DFT results

| Formula | Symmetry | Method | Remark | Result | measured |
|---|---|---|---|---|---|
| KAuI$_4$ (potassium tetraiodoaurate) | I4/mcm, no. 140 | HSE06 | - | calculated direct gap E$_g$^dir 1.19 eV; density 4.65 g/cc; energy above the convex hull of competing phases 42 meV/atom | - |
| zinc tantalum tungsten oxide (ZnTaWO$_6$) | Cmmm, no. 65 | r2SCAN | - | calculated E$_{gap}$ 0.82 eV | - |
| gadolinium bismuth scandium oxide (GdBiSc$_2$O$_6$) | Pmn2$_1$, no. 31 | r2SCAN | - | K$_0$ 163 GPa | - |
| BeGeN2 | I-42d | DD-r²SCANH with spin-orbit coupling | - | calculated E$_{gap}$ 5.19 eV | BeGeN2 (Pmc21): band gap 4.9 eV (powder, diffuse reflectance) |
| intermetallic YPtHg | Pnma, no. 62 | r2SCAN | - | average volume per atom 21.6 A^3/atom | - |
| KBiZn2Te4 | P-3m1 | HSE06 with spin-orbit coupling | - | calculated E$_{gap}$ 1.00 eV | - |
| PbBr$_2$ (lead dibromide) | P$\bar{6}$2m, no. 189 | r2SCAN | - | density 6.83 g/cc; cohesive energy 2.85 eV/atom | PbBr2 (Pnma): density 6.66 g/cm³, cohesive energy 167.6 kcal/mol (298 K) |
| cesium cobalt oxide (Cs$_2$Co$_2$O$_5$) | Cmc2$_1$, no. 36 | r²SCAN+U | - | largest atomic magnetic moment 2.77 Bohr magnetons; μ$_{0M}$ 0.00 T; magnetic energy difference ΔE = E$_{other}$ − E$_{FM}$ (lowest-energy other order) -446 meV per magnetic atom | - |
| La4Al5Si3H4 | Pmm2 | r2SCAN | - | density 4.56 g/cc; energy above the convex hull of competing phases 47 meV/atom; cohesive energy 4.12 eV/atom; total DOS at the Fermi energy 0.41 per eV per atom | - |
| VO2F | P212121 | r²SCAN+rVV10 | - | density 3.59 g/cc; cohesive energy 5.49 eV/atom | - |
| intermetallic RuPd$_2$Be$_3$ | P4/mmm, no. 123 | r2SCAN | - | K$_0$ 197 GPa | - |
| MnNiGe | P-62m | r2SCAN | the magnetic order is undecided | largest atomic magnetic moment 3.64 Bohr magnetons; μ$_{0M}$ 1.04 T; absolute spin polarisation at the Fermi level 13 %; magnetic energy difference ΔE = E$_{other}$ − E$_{FM}$ (lowest-energy other order) 2 meV per magnetic atom | - |
| scandium nickel silicide (Sc$_3$NiSi$_3$) | Imm2, no. 44 | PBE | - | density 3.78 g/cc; cohesive energy 5.15 eV/atom; total DOS at the Fermi energy 0.78 per eV per atom | - |
| T2-MgAl$_2$C$_2$ | - | r2SCAN | - | net magnetization 0.00 μB/atom | - |
| MnF3 | I4/m | r²SCAN+U | - | largest atomic magnetic moment 3.33 Bohr magnetons; μ$_{0M}$ 0.85 T; magnetic energy difference ΔE = E$_{other}$ − E$_{FM}$ (lowest-energy other order) 15 meV per magnetic atom | MnF3 (monoclinic, C2/c): ordered moment 4 μB (for Mn, neutron diffraction) |
| Sc5U3S8 | R-3m | r²SCAN+rVV10 | - | average volume per atom 19.0 A^3/atom | - |